Experimentally, unstrained CsI (Pm-3m) has a static permittivity of 6.54 (290 K).
Q: What does DFT-PBEsol give for CsCl-type CsI (Pm-3m) (-3.6% biaxial strain in the (110) plane)?
A: The static ε$_r$ is 7.2.

Task: estimate the DFT (LDA) result for ZnCdS$_2$ (P3m1, no. 156) (+4.5% biaxial strain in the (11-20) plane, other dimensions held).
Answer: harmonic mean of the directional hole effective masses 0.413 m_e, energy difference ΔE with respect to the unstrained lattice 41.79 meV atom⁻¹ and mean in-plane stress (negative in compression) 6.273 GPa

Q: What does AM05 give for AgSbSe2 (P3m1)?
A: The computed minimum vertical band gap is 0.514 eV.

Task: estimate the vdW-DF-cx result for Pt$_2$Pd$_2$GeSi$_3$ (Pm, no. 6) (on the lattice of Pd2Ni2GeSi3).
Answer: DOS within ~0.2 eV of E$_F$ 0.265 states/eV per atom

As measured, Ni0.5Pt0.5 (alloy, Fm-3m) has an ordered moment of 0.28 μB (for Ni, magnetic diffuse neutron scattering).
Task: estimate the SCAN result for CuAu-type PtNi.
Answer: DOS within ~0.2 eV of E$_F$ 0.872 states/eV per atom, mean carrier speed at the Fermi energy 4.651 10⁵ m/s, spin polarisation near the Fermi level -54.93 % and maximum spin magnetic moment on a single atom 0.968 μ_B

Task: estimate the optB88-vdW result for SnTaSe$_4$ (P$\bar{3}$m1, no. 164) (+3% biaxial strain in the (0001) plane).
Answer: V/N 26.1 Å3/atom

In the lab, WZn3N4 (Pmn21) shows a band gap of 4.0 eV (powder, diffuse reflectance).
Task: estimate the HSE06@PBE result for wurtzite-derived WZn$_3$N$_4$.
Answer: computed band gap 3.92 eV

Task: estimate the HSEsol result for Sc$_4$Y$_3$N$_7$ (R$\bar{3}$m, no. 166) (R-3m order with 14% unlike pairs).
Answer: computed minimum vertical band gap 1.560 eV

Q: What does DFT-PBE give for In3PSb2 (I-4m2) (+1% biaxial strain in the (001) plane)?
A: The energy difference ΔE with respect to the unstrained lattice is 1.245 meV atom⁻¹ and the mean in-plane stress (negative in compression) is 0.599 GPa.

Q: What does DFT-PBE give for PtAg3 (Pm-3m)?
A: The E$_f$ is 0.01 eV atom⁻¹.

Q: What does WC give for Ga$_5$InAs$_3$Sb$_3$ (P3m1, no. 156)?
A: The V/N is 27.0 Å3/atom.

Q: What does DFT-PBE give for AlB$_2$N$_3$ (Cmc2$_1$, no. 36)?
A: The computed band gap is 4.14 eV.